DFT results

compound	symmetry	case	theory	remark	calculated VBM–CBM gap [eV]	observed
WSSe	R3m	-	HSE06@PBE	-	1.25	WSSe (R3m): optical gap 1.84 eV (film, 1 layer, photoluminescence band centre)
ordered Ta0.6Nb0.4C	R-3m, #166	+0.5% isotropic strain within the (0001) plane	DFT (PBE)	-	0.00	-
Al1 O3 Y1	R-3c, #167	+0.75% isotropic strain within the (0001) plane	HSE06@PBE	-	6.98	-
Al2 N1 P1	P-4m2, #115	-	DFT-LDA	-	0.00	-
As1 Ga1 In1 P1	P3m1, #156	-	HSE06 hybrid DFT	-	0.67	-
ordered Hf0.25Ti0.75O2	C2/m, #12	+1.2% isotropic strain within the (001) plane	HSE06 hybrid DFT	-	3.35	-
LiOH	P4/nmm	+1.5% uniaxial strain along [100]	DFT-LDA	-	4.10	-
Cs1 F5 Pb1 Sn1	Fmmm, #69	-	HSE06@PBE	-	4.34	-
LiAgGa2	Fm-3m	-	r2SCAN meta-GGA	-	0.00	-
Cd1 In1 S4 Sb1	I-4, #82	-	DFT (PBEsol)	-	0.83	-
ordered SnS0.5Se0.5	Imma, #74	-	HSE06 hybrid DFT	doubtful: the step to a band edge, which was taken from another method's bands, may not hold here	0.00	-
In3GaTe4	I422	-	DFT (PBE)	-	0.00	-